Calculated properties

We ran SCAN+rVV10 on a 2D sheet of InBiSb2Se6 (#8) (2 layers) and found that its calculated smallest direct gap is 0.954 eV. When the (11-20) surface plane of ordered MgSe0.5Te0.5 (#166) (12.1 Å film) is calculated with DFT (PBEsol), the calculated smallest direct gap is 0.891 eV. When the (010) surface plane of ordered In0.8Al0.2P0.4Sb0.6 (#8) (8.7 Å film) is calculated with EV93, the calculated smallest direct gap is 1.256 eV. We ran mTASK on the (10-11) surface of Ba2SH2 (P-3m1) (10.2 Å film) (remark: doubtful) and found that its calculated smallest direct gap is 3.273 eV. We ran HSE06 hybrid DFT on the (001) surface plane of FeSeS (#198) (11.0 Å film) and found that its calculated smallest direct gap is 2.690 eV. We ran r2SCAN meta-GGA on the (001) surface of cubic CaZrF6 (Fm-3m) (8.5 Å film) and found that its calculated smallest direct gap is 7.493 eV. We ran rMS-RPBEl on the (110) surface plane of ordered Sn0.75Ge0.25Se (#13) (10.5 Å film) and found that its calculated smallest direct gap is 0.575 eV. When the (001) surface plane of TiAl2PbO6 (#15) (5.5 Å film) is calculated with HSE06 hybrid DFT, the calculated smallest direct gap is 4.671 eV. We ran HSE06 hybrid DFT on the (001) surface plane of CdTl2GeSe4 (#121) (10.0 Å film) and found that its calculated smallest direct gap is 0.503 eV. In the lab, bulk CdTl2GeSe4 (tetragonal, I-42m) shows a band gap of 1.71 eV. We ran HSE06+D3 on a 2D sheet of ordered GaTe0.5S0.5 (#164) (4 layers) and found that its calculated smallest direct gap is 1.543 eV and its hole mass (harmonic mean over directions) is 0.188 m_e. When the (100) surface plane of AlZnNO (#29) (8.2 Å film) is calculated with HSE06 hybrid DFT, the calculated smallest direct gap is 3.172 eV. When the (110) surface plane of PbSbO2I (#11) (11.0 Å film) is calculated with HSEsol, the calculated smallest direct gap is 3.233 eV. Measurements on bulk PbSbO2I (alloy, I4/mmm) find a band gap of 2.48 eV (UV/Vis diffuse reflectance). When the (100) surface plane of Cu2GeSeTe2 (#44) (4.2 Å film) is calculated with HSE06 hybrid DFT, the calculated smallest direct gap is 1.513 eV. We ran HSE06+D3 on a sheet of AsSeCl (C2/m) (2 layers) and found that its calculated smallest direct gap is 1.854 eV and its hole mass (harmonic mean over directions) is 0.702 m_e. We ran HSE06 hybrid DFT on the (11-20) surface of Cd5SSeTe3 (R3m) (8.9 Å film) and found that its calculated smallest direct gap is 2.182 eV. When a 2D sheet of ordered W0.4Mo0.6S0.4Se1.6 (#8) (2 layers) is calculated with HSE06+D3(BJ), the calculated smallest direct gap is 1.901 eV and the hole mass (harmonic mean over directions) is 1.121 m_e.